Simulation summary

Calculations on Al₃₁Bi₂Sb₁₅As₁₆ in P1 with HSEsol yield a computed E_g^SOC of 0.58 eV and an energy relative to the most stable decomposition products of 49 meV per atom.
With HSE, we obtain for Zn₈P₂SeS₃Br₂ in P4̄ a computed E_g^SOC of 2.68 eV, a D_calc of 4.31 g/cm^3 and an energy relative to the most stable decomposition products of 16 meV per atom.
Calculations on Ag₈PbMg₁₆CdGa₆S₃₂ in P1 with r²SCANh yield a computed E_g^SOC of 2.61 eV, a D_calc of 3.44 g/cm^3 and an energy relative to the most stable decomposition products of 54 meV per atom.
With r²SCANh, we obtain for Ge₁₁Si₁₃As₂S₅₂ in P1 a computed E_g^SOC of 1.11 eV, a D_calc of 2.72 g/cm^3 and an energy relative to the most stable decomposition products of 43 meV per atom.
Calculations on Sr15PdTi16O48 in I4mm with HSE yield a computed E_g^SOC of 3.51 eV, a D_calc of 5.11 g/cm^3 and an energy relative to the most stable decomposition products of 15 meV per atom.
Calculations on Lu₇HfW₁₁SbO₄₈ in P1 with HSE yield a computed E_g^SOC of 4.96 eV.
Calculations on Bi₂Ti₅Sn₁₇O₄₈ in C2 with r²SCANh yield a computed E_g^SOC of 1.74 eV and an energy relative to the most stable decomposition products of 48 meV per atom.
Calculations on Sn₃XeO₄₀H₈₈Cl₂₄ in P1̄ with HSE yield a computed E_g^SOC of 1.46 eV.
With HSE, we obtain for Bi₁₆Ge₂Si₁₀O₄₇(O₂) in P1 a computed E_g^SOC of 4.54 eV, a D_calc of 6.63 g/cm^3 and an energy relative to the most stable decomposition products of 25 meV per atom.
Calculations on K19BaO(CN2)8F3 in Cm with HSE yield a computed E_g^SOC of 4.45 eV.
With r²SCANh, we obtain for YAgBi22Al8O48 in P1 a computed E_g^SOC of 1.83 eV, a D_calc of 7.85 g/cm^3 and an energy relative to the most stable decomposition products of 79 meV per atom.
With r²SCAN+U, we obtain for FeGa7(BAs4O16)(AsO4)5 in C2 a computed E_g^SOC of 3.56 eV.
Calculations on Y₈Al₁₅TcN₂₄ in P1 with r²SCANh yield a computed E_g^SOC of 1.52 eV, a D_calc of 4.32 g/cm^3 and an energy relative to the most stable decomposition products of 146 meV per atom.
With HSE, we obtain for K₁₂BaY₁₃BiS₂₅ in P1 a computed E_g^SOC of 1.59 eV.
With HSE, we obtain for Cu₃Al₁₅TeS₂₃ in P1 a computed E_g^SOC of 2.61 eV.
Calculations on Zn₁₆ReP₇N₂₄ in Cm with r²SCANh yield a computed E_g^SOC of 1.71 eV and an energy relative to the most stable decomposition products of 25 meV per atom.
With HSE, we obtain for HgZn₃Ge₄I₁₆ in Pm a computed E_g^SOC of 2.50 eV.
With r²SCANh, we obtain for ReIn₇Ga₂₄P₃₂ in P4̄3m a computed E_g^SOC of 1.45 eV, a D_calc of 4.46 g/cm^3 and an energy relative to the most stable decomposition products of 57 meV per atom.
Calculations on Zr₂₄Sn₇RuO₆₄ in P4̄3m with HSE yield a computed E_g^SOC of 3.65 eV.
With r²SCANh, we obtain for Mn₁₃Ge₂I₂₄ in P3̄ a computed E_g^SOC of 1.99 eV, a D_calc of 4.77 g/cm^3 and an energy relative to the most stable decomposition products of 106 meV per atom.
Calculations on Nd6Dy9H4O15F11 in Cm with HSE (remark: 4f levels left out) yield a computed E_g^SOC of 5.39 eV.
With B3LYP, we obtain for Sn₁₂Ge₁₂O₄₇S in Amm2 a computed E_g^SOC of 1.98 eV, a D_calc of 6.40 g/cm^3 and an energy relative to the most stable decomposition products of 121 meV per atom.
Calculations on Pb₂Hf₂Ge₁₁O₃₀ in P3̄1m with HSE yield a computed E_g^SOC of 2.58 eV.
With r²SCANh, we obtain for Lu₁₁CuTa₄O₂₈ in P1 a computed E_g^SOC of 1.82 eV and an energy relative to the most stable decomposition products of 49 meV per atom.
With HSE, we obtain for Bi₆Al₅IrTe₆O₃₆ in P321 a computed E_g^SOC of 2.21 eV.
With HSE, we obtain for Cu₄Ga₃AlTe₈ in P4̄m2 a computed E_g^SOC of 0.47 eV. When CuAl0.25Ga0.75Te2 (alloy, I-42d) is measured, the band gap is 1.34 eV (nanostructure).
Calculations on hafnium germanate (HfGeO₄) in I4₁/amd with HSE yield a computed E_g^SOC of 6.29 eV and an energy relative to the most stable decomposition products of 10 meV per atom.
Calculations on Y₂Ti₃O₇S₂ in Cmc2₁ with HSE yield a computed E_g^SOC of 1.96 eV and an energy relative to the most stable decomposition products of 43 meV per atom.
With HSE, we obtain for Cu16In8Al7ReS32 in P-4 a computed E_g^SOC of 1.37 eV, a D_calc of 4.31 g/cm^3 and an energy relative to the most stable decomposition products of 39 meV per atom.
Calculations on In2Ga13SbO24 in P1 with r²SCANh yield a computed E_g^SOC of 2.15 eV, a D_calc of 6.11 g/cm^3 and an energy relative to the most stable decomposition products of 62 meV per atom.
With HSEsol, we obtain for LiBa₂₄Sb₆I₂₉ in P1 a computed E_g^SOC of 0.51 eV, a D_calc of 4.33 g/cm^3 and an energy relative to the most stable decomposition products of 40 meV per atom.
Calculations on ZrC₅₃ in F4̄3m with HSE yield a computed E_g^SOC of 3.32 eV, a D_calc of 3.80 g/cm^3 and an energy relative to the most stable decomposition products of 362 meV per atom.